First-principles data

Q: What does PBE+U give for a neutral vacancy on the W sublattice in WO3 [Pm-3m] (32-atom host supercell)?
A: The net spin magnetic moment per cell is 6 μ_B and the max. atomic spin moment m_s is 0.841 μ_B.

Task: estimate the BLYP result for Ta3SiC4 [P-43m] (remark: doubtful: it includes the strain energy of another functional's geometry).
Answer: heat of formation 0.0 eV atom⁻¹

Task: estimate the rVV10 result for a two-dimensional crystal of In2SeS [R3m] (1-layer slab) (remark: doubtful).
Answer: electron affinity χ 4.8 eV

Q: What does LDA give for the (100) surface of YB4 [P4/mbm] (7.0 Å film)?
A: The theoretical band gap is 0.0 eV.
In experiments on bulk YB4 (tetragonal, P4/mbm), the band gap is 0 eV (a metal, no gap).

Task: estimate the rVV10 result for InTe [Fm-3m].
Answer: heat of formation -0.3 eV atom⁻¹
Experimentally, InTe (I4/mcm) has a formation enthalpy of -71.2 kJ/mol (298.15 K, direct synthesis in a calorimetric bomb).

Q: What does PBEsol give for Fe2AlB2 [Cmmm]?
A: The N(E) within ~0.4 eV of E_F is 0.495 states/eV per atom, the DOS spin polarization near E_F is -5.79 % and the max. atomic spin moment m_s is 1.208 μ_B.
Experimentally, it has an ordered moment of 1.19 μB (powder, for Fe, 2 K, saturation magnetization per Fe atom).

Task: estimate the PBE result for a neutral Sn-on-Si antisite (site 2 of 2) in HfSnSi2O8 [I-4m2] (36-atom cell).
Answer: mean outward relaxation of the nearest neighbours around the defect 0.227 Å and largest host-atom relaxation distance 0.410 Å

Task: estimate the HSE06@PBE result for the (010) surface of In3AlP4 [Cm] (8.3 Å film).
Answer: theoretical E_g^dir 2.125 eV
In the lab, In3AlP4 (alloy, P63mc) shows a band gap of 2.05 eV (nanostructure, 300 K, cathodoluminescence).

Task: estimate the HSE06@PBE result for a (11-20) slab of wurtzite GaAs [P6_3mc] (film thickness 10.0 Å).
Answer: electron affinity χ 3.6 eV
Experimentally, GaAs (cubic, F-43m) has an electron affinity of 4.07 eV.

Q: What does optB88-vdW give for a two-dimensional crystal of ZrHf2S6 [C2/m] (1-layer slab)?
A: The E_vac − E_VBM is 6.8 eV.

Q: What does r2SCAN give for a (10-10) slab of hexagonal Laves phase Cr2Ta (film thickness 12.6 Å) (remark: doubtful)?
A: The N(E) within ~0.2 eV of E_F is 1.029 states/eV per atom.

Task: estimate the PW91 result for Ta substituting for Ti in HfTiSi2 [Pmc21] (25% Ta) (remark: doubtful: the average over energy may be far from the value at the Fermi level itself, and can even change the other way).
Answer: N(E) within ~0.4 eV of E_F 0.373 states/eV per atom

Task: estimate the PW91 result for Ta2S5 [Pmmn].
Answer: theoretical E_g^dir 0.938 eV

Q: What does r2SCAN+D3(BJ) give for a two-dimensional crystal of Sb3GaSe2S2Te2 (remark: doubtful)?
A: The E_vac − E_VBM is 5.0 eV.

Q: What does PBEsol give for L10 NiPt [P4/mmm]?
A: The net magnetization is 0.5 Bohr magnetons per atom.
Experiment gives Ni0.5Pt0.5 (alloy, Fm-3m) a saturation moment per atom of 0.22 μB (average moment per atom).

Task: estimate the HSE06@PBE result for a (110) slab of chalcopyrite MgSiP2 [I-42d] (film thickness 16.2 Å).
Answer: theoretical band gap 1.9 eV
In experiments on bulk MgSiP2 (chalcopyrite, I-42d), the band gap is 2.34 eV (UV-vis-NIR transmittance).

Task: estimate the PBEsol result for a thin (001)-oriented layer of ScSb (slab thickness of about 12 Å).
Answer: N(E) within ~0.2 eV of E_F 0.183 states/eV per atom

Task: estimate the HSE06 result for a sheet of As2Se3 [C2/m] (1 layer).
Answer: electron affinity χ 4.2 eV

Q: What does r2SCAN give for Pb substituting for Ga in a sheet of GaSe (at an equibiaxial in-plane strain of +2%, 1 of every 18 replaced) (remark: doubtful)?
A: The net spin magnetic moment per cell is 1 μ_B.

Task: estimate the PBE result for Ni2Fe3 [I4/mmm].
Answer: net magnetization 1.8 Bohr magnetons per atom
Measurements on Fe0.6Ni0.4 (alloy, Fm-3m) find a saturation moment per atom of 1.673 μB (5 K, SQUID magnetometry).

Q: What does r2SCAN+D3(BJ) give for a sheet of MoSeTe [Pmn21] (4 layers)?
A: The mean NN distance is 2.603 Å, the thickness excluding van der Waals radii is 24.95 Å and the mean interlayer spacing ⟨d⟩ is 7.013 Å.

Q: What does PET-MAD-S 1.6 (machine-learned potential) give for Mo3W2NbC6 [P3m1]?
A: The shear modulus (VRH average) is 186.7 GPa, the isotropic Young's modulus in the Voigt–Reuss–Hill (VRH) scheme is 462.3 GPa, the C11 is 541.7 GPa, the C12 is 166.7 GPa, the C13 is 135.6 GPa and the C33 is 699.4 GPa.

Q: What does PBE give for a (001) slab of B1 TiC (film thickness 10.8 Å)?
A: The N(E) within ~0.2 eV of E_F is 0.153 states/eV per atom.

Q: What does LDA give for the (010) surface of CoNiGeSi [Pmc21] (11.6 Å film)?
A: The work function φ is 4.6 eV.

Q: What does MACE-MPA-0 (machine-learned potential) give for C substituting for N (next to 3 In and 3 Sc) in GaIn2Sc2N5 [R3m] (substituted fraction x = 1/20)?
A: The substitution energy E_sub is 2.6 eV.

Q: What does PBEsol give for Ti2AlKO6 [Amm2]?
A: The lattice parameter a is 6.858 Å, the length of lattice vector b is 5.478 Å, the unit cell dimension c is 8.509 Å, the D_calc is 2.679 g/cm³, the mean NN distance is 1.861 Å and the closest atom–atom distance is 1.759 Å.

Task: estimate the PBEsol result for a (001) slab of RhLi4H4 [I4/m] (film thickness 4.0 Å).
Answer: surface energy per unit area 0.7 J m-2

Task: estimate the PBEsol result for SnHfSr2O6 [I4/m].
Answer: lattice parameter a 5.699 Å and unit cell dimension c 8.228 Å

Q: What does LDA give for a (11-20) slab of GaInCu2O4 [P-3m1] (film thickness 4.7 Å) (remark: doubtful: it includes the strain energy of another functional's geometry)?
A: The surface energy per unit area is 1.1 J m-2.

Q: What does PBEsol give for a (11-20) slab of CuAl [R-3m] (film thickness 8.3 Å) (remark: doubtful: it includes the strain energy of another functional's geometry)?
A: The surface energy per unit area is 1.4 J m-2.

Task: estimate the rev-vdW-DF2 result for a neutral Se-on-Te antisite (site 4 of 7) in W4SeTe7 [Pm] (24-atom host supercell).
Answer: mean outward relaxation of the nearest neighbours around the defect -0.044 Å and largest host-atom relaxation distance 0.060 Å

Q: What does MACE-MPA-0 (machine-learned potential) give for NiIrSi2 [Pmn2_1]?
A: The heat of formation is -0.6 eV atom⁻¹.